First-principles data

Ca2PCl (space group C2/c) by r2SCAN+rVV10 → volume 25 Å³ per atom
monoclinic C3H4N2O2 (space group C2/c, no. 15) by r2SCAN+rVV10 → volume 8 Å³ per atom; vs observed: volume = 9.05 Å³/atom (190 K, diffraction)
monoclinic Mg2Zn2Ga7 (space group C2/m, no. 12) by r2SCAN → volume 18 Å³ per atom
monoclinic Mg8PtGa2 (space group C2/m, no. 12) by r2SCAN → volume 20 Å³ per atom
Ho2Ru2O7 (space group Fd-3m) by r2SCAN → volume 12 Å³ per atom; vs observed: volume = 11.85 Å³/atom (diffraction)
triclinic CuICl (space group P-1, no. 2) by r2SCAN+rVV10 → volume 27 Å³ per atom
monoclinic FeV3O8 (space group C2, no. 5) by r2SCAN+U → volume 23 Å³ per atom
Ba2H2BrCl (space group P4mm) by r2SCAN → volume 24 Å³ per atom
orthorhombic Y12Ga9Ge11 (space group Amm2, no. 38) by r2SCAN → volume 21 Å³ per atom
tetragonal BaMg2NiIn (space group P4/mmm, no. 123) by r2SCAN → volume 26 Å³ per atom
monoclinic K2GaF5 (space group C2/m, no. 12) by r2SCAN → volume 15 Å³ per atom
cubic NaBaTbWO6 (space group F-43m, no. 216) by r2SCAN → volume 14 Å³ per atom
orthorhombic TiTa14Ru (space group Cmmm, no. 65) by r2SCAN → volume 18 Å³ per atom
orthorhombic Sr2NiPtIn4 (space group Amm2, no. 38) by r2SCAN → volume 24 Å³ per atom
tetragonal Ag4Au5Zn (space group P4/mmm, no. 123) by r2SCAN → volume 17 Å³ per atom
TaAl10 (space group Fd-3m) by r2SCAN → volume 18 Å³ per atom
MgWB4 (space group P6/mmm) by r2SCAN → volume 9 Å³ per atom
cubic Ta6PdAu (space group Pm-3, no. 200) by r2SCAN → volume 17 Å³ per atom
tetragonal V3Pd12Al (space group P4/mmm, no. 123) by r2SCAN → volume 15 Å³ per atom
orthorhombic GaF3 (space group Pnma, no. 62) by r2SCAN → volume 12 Å³ per atom; vs observed: GaF3 (R-3c): volume = 11.77 Å³/atom (293 K, diffraction)
rhombohedral Sr3SbO6 (space group R-3, no. 148) by r2SCAN → volume 15 Å³ per atom
Rb3CuMn2Br9 (space group P-3m1) by r2SCAN+U+rVV10 → volume 29 Å³ per atom
monoclinic Ac3AgCo2O9 (space group Cc, no. 9) by r2SCAN+U → volume 13 Å³ per atom
tetragonal Ca5Rh2Sn (space group I4/mcm, no. 140) by r2SCAN → volume 27 Å³ per atom
monoclinic AgZnNi2F8 (space group C2/m, no. 12) by r2SCAN+U → volume 12 Å³ per atom
triclinic KTl2TaCl8 (space group P-1, no. 2) by r2SCAN+rVV10 → volume 30 Å³ per atom
Y4Ge2N (space group I4/mmm) by r2SCAN → volume 23 Å³ per atom
ZrTi5Nb2 (space group Fmm2) by r2SCAN → volume 18 Å³ per atom
orthorhombic HoAgZrS4 (space group Imma, no. 74) by r2SCAN → volume 23 Å³ per atom
rhombohedral Fe5Co3 (space group R-3m, no. 166) by r2SCAN → volume 11 Å³ per atom
monoclinic Na2SnTeO6 (space group P21/c, no. 14) by r2SCAN → volume 11 Å³ per atom; vs observed: volume = 11.35 Å³/atom (diffraction)
monoclinic In2SnBi3 (space group P21/m, no. 11) by r2SCAN+rVV10 → volume 29 Å³ per atom